DFT results

When MnGe₂Se₄ in Pnma is calculated with r2SCAN+rVV10, the maximum atomic magnetic moment μ_max is 4.39 Bohr magnetons, the spontaneous magnetization is 0.00 T and the E(lowest non-FM order) − E(FM) is -25 meV per magnetic atom.
When Ba₂CeMnO₅ in Pnma is calculated with r2SCAN+U, the maximum atomic magnetic moment μ_max is 3.86 Bohr magnetons, the spontaneous magnetization is 0.00 T and the E(lowest non-FM order) − E(FM) is -56 meV per magnetic atom.
We ran r2SCAN on FeUO₄ (iron uranate) in Pbcn and found that its maximum atomic magnetic moment μ_max is 3.89 Bohr magnetons, its spontaneous magnetization is 0.00 T and its E(lowest non-FM order) − E(FM) is -3 meV per magnetic atom.
When Ti2Si2O7 in C2/m is calculated with HSE06, the maximum atomic magnetic moment μ_max is 0.71 Bohr magnetons, the spontaneous magnetization is 0.00 T and the E(lowest non-FM order) − E(FM) is -6 meV per magnetic atom.
We ran r2SCAN on LaMn₄Si₂ in Cmmm and found that its maximum atomic magnetic moment μ_max is 3.75 Bohr magnetons, its spontaneous magnetization is 0.00 T and its unsigned degree of spin polarisation at E_F is 0.00 %.
When FeCoSi2 in P21 is calculated with r2SCAN, the maximum atomic magnetic moment μ_max is 0.74 Bohr magnetons, the spontaneous magnetization is 0.28 T, the unsigned degree of spin polarisation at E_F is 43 % and the E(lowest non-FM order) − E(FM) is 24 meV per magnetic atom.
We ran r2SCAN+U on Mg₂FeO₄ in Cmmm and found that its maximum atomic magnetic moment μ_max is 1.95 Bohr magnetons, its spontaneous magnetization is 0.00 T and its E(lowest non-FM order) − E(FM) is -15 meV per magnetic atom.
We ran HSE06 on Sr₂ScRuO₆ in C2/m and found that its maximum atomic magnetic moment μ_max is 1.63 Bohr magnetons, its spontaneous magnetization is 0.00 T and its E(lowest non-FM order) − E(FM) is -40 meV per magnetic atom. In experiments on Sr2ScRuO6 (P21/c), the ordered moment is 1.97 μB (for Ru, 3 K, neutron powder diffraction).